Calculated properties

crystal & space group & lab value & functional & remark & formation energy [eV per atom] \\
\hline
Li$_{5}$AgO$_{4}$ & No. 12 & - & SCAN & doubtful: it includes the strain energy of another functional's geometry & -1.71 \\
Na$_{2}$Mg$_{2}$AsP & No. 115 & - & vdW-DF-C09 & doubtful: it includes the strain energy of another functional's geometry & -0.57 \\
TiS$_{2}$ & No. 194 & TiS2 (P-3m1): formation enthalpy -407 kJ/mol (powder, thermochemical tables of Kubaschewski et al.) & vdW-DF2 & - & -1.32 \\
FeRhPt & No. 129 & - & MACE-MPA-0 (machine-learned potential) & - & -0.10 \\